First-principles data

VB2F8 in C2/m
functional: DFT (LDA)
magnetization M: 0.3 Bohr magnetons per atom

FeNi2Au in R-3m, +1.5% biaxial strain in the (0001) plane, other dimensions held
functional: DFT-r2SCAN
magnetization M: 1.1 Bohr magnetons per atom

Pd3Mn2Fe2 in R3m
functional: DFT-HSE06
remark: not the ground state
magnetization M: 2.2 Bohr magnetons per atom

CoPd2Re in I4/mmm, on the lattice of MnPd2Co
functional: DFT (LDA)
magnetization M: 0.0 Bohr magnetons per atom

C4H12Br4FeP in F-43m, at 1 GPa
functional: DFT (LDA)
magnetization M: 0.2 Bohr magnetons per atom

1:2 ordered perovskite Nb2CoBa3O9, +2.25% shear strain between [0001] and [11-20]
functional: DFT-r2SCAN
magnetization M: 0.2 Bohr magnetons per atom
experiment: unstrained Nb2CoBa3O9 (P-3m1): saturation moment per atom = 0.14 μB (powder, in a saturating field, 0.64 K, high-field VSM)

Cu3Ti2 in I4/mmm, +1% biaxial strain in the (001) plane, other dimensions held
functional: optB88-vdW
magnetization M: 0.2 Bohr magnetons per atom

Fe3GeO4 in I-42m, on the lattice of Cu3GeO4
functional: DFT-r2SCAN
magnetization M: 1.3 Bohr magnetons per atom

AuRuF6 in R-3
functional: DFT-PBEsol
magnetization M: 0.4 Bohr magnetons per atom

CuMoO4 in Cmcm
functional: PBEsol+SOC
magnetization M: 0.2 Bohr magnetons per atom

Fe3C in R-3c, spins up-up-down
functional: PBEsol+SOC
magnetization M: 0.3 Bohr magnetons per atom
experiment: Fe3C (cementite, Pnma): saturation moment per atom = 1.2 μB (291 K, average per Fe atom at 18 C)

Ca3Fe2O5Cl2 in I4/mmm
functional: r2SCAN-L
magnetization M: 0.7 Bohr magnetons per atom

CrZr2HfN4 in C2, on the lattice of HfZr2TiN4
functional: DFT-r2SCAN
magnetization M: 0.4 Bohr magnetons per atom

MnBeS2 in I-42d
functional: mBEEF
magnetization M: 0.0 Bohr magnetons per atom

VTe in Cmcm, -2% biaxial strain in the (001) plane
functional: HSE12s
magnetization M: 0.0 Bohr magnetons per atom

CoSc in Cmcm, on the lattice of YCo
functional: DFT-PBEsol
magnetization M: 0.2 Bohr magnetons per atom

LaNd2SnO in P4/mmm
functional: DFT-PBEsol
remark: doubtful: the cells may be in different spin or electronic states, so their differences needn't come from the stated change
magnetization M: 1.6 Bohr magnetons per atom

Fe3Ni in P63/mmc, at 8 GPa
functional: TASK
magnetization M: 2.2 Bohr magnetons per atom

FeTlNa2O4 in P2/m
functional: DFT-PBEsol
magnetization M: 0.0 Bohr magnetons per atom

C38-type AlMnGe
functional: TM
magnetization M: 0.6 Bohr magnetons per atom
experiment: saturation moment per atom = 0.567 μB (Cu2Sb type)

trirutile Ta2CoO6
functional: DFT-PBEsol
magnetization M: 0.3 Bohr magnetons per atom

MoK2Br5I in I4mm
functional: DFT (LDA)
magnetization M: 0.2 Bohr magnetons per atom

CoAg2I4 in P-42m, spins up-up-down
functional: TM
magnetization M: 0.1 Bohr magnetons per atom

Cu3Ag3Co2 in Amm2
functional: DFT-HSE06
magnetization M: 0.5 Bohr magnetons per atom

Cr2CuS4 in I4_1/amd, +2% biaxial strain in the (001) plane, other dimensions held
functional: DFT-PBEsol
magnetization M: 0.7 Bohr magnetons per atom
experiment: unstrained Cr2CuS4 (spinel, Fd-3m): saturation moment per atom = 0.71 μB

GaFe4Ge3 in R3
functional: DFT-PBEsol
magnetization M: 0.6 Bohr magnetons per atom

MnKRbF6 in F-43m, spins up-up-down-down
functional: Hartree-Fock
magnetization M: 0.0 Bohr magnetons per atom

MnLaNP in P4/nmm, +3% biaxial strain in the (001) plane
functional: DFT (LDA)
magnetization M: 0.0 Bohr magnetons per atom

NpTe in Fm-3m
functional: DFT-HSE06
magnetization M: 2.3 Bohr magnetons per atom

NpCuPO in P4/nmm
functional: rMS-RPBEl
magnetization M: 0.8 Bohr magnetons per atom

rhombohedral FeBiO3 in R3c, +6.75% shear strain between [1-100] and [0001]
functional: DFT-r2SCAN
magnetization M: 0.0 Bohr magnetons per atom
experiment: FeBiO3 (perovskite): saturation moment per atom = 0.01 μB (in a saturating field, 5 K, weak ferromagnetism of canted antiferromagnet, epitaxial film, SQUID magnetometry)

FeCaOTe in P2_1/m, -2% biaxial strain in the (001) plane
functional: DFT-PBEsol
magnetization M: 0.0 Bohr magnetons per atom